- tetragonal Cs2TeI4 in I4/mmm, no. 139, (101) face, 19.3 Å thick layer: DFT-PBEsol ionization energy 4.92 eV
- BaMg2O3 in Immm, (100) surface, 5.3 Å film: DFT-PBEsol ionization energy 4.04 eV
- monoclinic GaIn5TeSe5 in Cm, no. 8, 2D form, 1-layer: PBEsol+D3(BJ) (remark: doubtful) ionization energy 5.70 eV
- low-cristobalite beryllium fluoride, (001) face, 6.6 Å thick layer: HSE12 ionization energy 11.50 eV
- trigonal PbScIO6 in P312, no. 149, (11-20) face, 8.1 Å thick layer: DFT-HSE06 ionization energy 8.01 eV
- lautite (CuAsS), (110) face, 5.3 Å thick layer: DFT-HSE06 ionization energy 5.79 eV
- orthorhombic SnLa2Se5 in Pbam, no. 55, (100) face, 8.1 Å thick layer: DFT-HSE06 ionization energy 6.33 eV
- tetragonal Al4InSb5 in I-4, no. 82, (100) face, 19.7 Å thick layer: DFT-PBEsol ionization energy 4.80 eV
- Cs2SbOF5 in I4mm, (100) surface, 12.6 Å film: r2SCAN+D3(BJ) ionization energy 6.26 eV
- monoclinic ReMoTaSe6 in Cm, no. 8, 2D form, 1-layer: HSE06+D3 ionization energy 5.52 eV
- ScKSe2, slab model of the (11-20) surface, ~14 Å thick, indexed on the ordered crystal's axes, outermost K replaced by Cs: DFT-HSE06 ionization energy 4.07 eV
- orthorhombic Al5PAsSb3 in Imm2, no. 44, (100) face, 8.4 Å thick layer: DFT-PBEsol ionization energy 4.85 eV
- orthorhombic PtCaAs in Pmc2_1, no. 26, (110) face, 7.8 Å thick layer: vdW-DF2 ionization energy 3.54 eV
- PdSeO3, neutral Pd vacancy in a sheet, 40-atom cell: HISS (remark: doubtful) ionization energy 7.08 eV
- Ca3N2 in P-3m1, (10-11) surface, 17.8 Å film: r2SCAN+D3(BJ) ionization energy 2.48 eV
- monoclinic Ba2OHI in C2/m, no. 12, (100) face, 6.1 Å thick layer: HISS ionization energy 5.86 eV
- Cs2Zn2STe2 in C2/m, (010) surface, 11.0 Å film: DFT-r2SCAN ionization energy 4.57 eV
- orthorhombic ZnCd2Se3 in Cmc2_1, no. 36, (110) face, 12.3 Å thick layer: GAM ionization energy 5.67 eV
- tetragonal SnSrS2F in P4/nmm, no. 129, (100) face, 7.8 Å thick layer: DFT-PBEsol ionization energy 5.14 eV
- tetragonal AuCs5Br4 in I4/mmm, no. 139, (001) face, 18.0 Å thick layer: AM05 ionization energy 4.39 eV
- orthorhombic lithium zinc germanate in Pmn2_1, no. 31, (010) face, 11.0 Å thick layer: HISS ionization energy 8.00 eV
- orthorhombic indium sulfide in Fddd, no. 70, (010) face, 10.7 Å thick layer: DFT-PBEsol ionization energy 6.00 eV
- monoclinic SnVHf2S8 in P2/m, no. 10, 2D form, 1-layer: HISS ionization energy 7.29 eV
- Cd4S3Te in R3m, (11-20) surface, 4.2 Å film: SG4 ionization energy 5.70 eV
- Ga2TeS, 2D form: DFT-HSE06 ionization energy 6.02 eV
- orthorhombic Cd2SeTe in Pmc2_1, no. 26, (110) face, 11.5 Å thick layer: HSE12s+SOC ionization energy 5.90 eV
- trigonal CaSrSi4 in P-3m1, no. 164, (11-20) face, 3.9 Å thick layer: DFT-HSE06 (remark: doubtful: this k-mesh is coarse for a metal) ionization energy 4.00 eV
- tetragonal Zn3Hg2S4Se in I-4m2, no. 119, (100) face, 5.9 Å thick layer: HISS+SOC ionization energy 6.49 eV
- tetragonal SrH4N2 in I4_1/amd, no. 141, (001) face, 10.9 Å thick layer: PBEsol+D3(BJ) ionization energy 3.95 eV
- BaTiF6, (11-20) film, about 7 Å thick, with Br for the outermost F: DFT-HSE06 ionization energy 8.03 eV
- orthorhombic Sb2Se3 in Pnma, sheet, 1 layer: rev-vdW-DF2 ionization energy 5.39 eV; vs experimental value: Sb2Se3 (orthorhombic, Pbnm setting, Pnma): ionisation energy 5.13 eV ((100) face, XPS valence band edge and secondary electron cut-off)
- B-tantalum pentoxide, (001) face, 10.7 Å thick layer: HSEsol ionization energy 9.56 eV